zinc-blende FeN (F-43m): theory against experiment

### Lattice constant a
| source | value | notes |
|---|---|---|
| DFT-LDA | 4.14 Å | calculated |
| DFT (PBE) | 4.234 Å | calculated |
| DFT (PBEsol) | 4.187 Å | calculated |
| r2SCAN meta-GGA | 4.208 Å | calculated |
| lab | 4.307 Å | zincblende |
| lab | 4.33 Å | γ″, zincblende |

### Volume
| source | value | notes |
|---|---|---|
| SevenNet-0 (machine-learned potential) | 9.462 Å³/atom | calculated |
| PET-OMat-S (machine-learned potential) | 9.429 Å³/atom | calculated |
| vdW-DF3-opt2 | 9.263 Å³/atom | calculated |
| DFT (PBEsol) | 9.097 Å³/atom | calculated |
| DFT-LDA | 8.893 Å³/atom | calculated |
| optB88-vdW | 9.482 Å³/atom | calculated |
| r2SCAN meta-GGA | 9.314 Å³/atom | calculated |
| DFT (PBE) | 9.477 Å³/atom | calculated |
| MACE-MPA-0 (machine-learned potential) | 9.687 Å³/atom | calculated |
| WC | 9.143 Å³/atom | calculated |
| PET-MAD-S 1.6 (machine-learned potential) | 9.187 Å³/atom | calculated |
| TM | 9.314 Å³/atom | calculated |
| lab | 9.99 Å³/atom | diffraction |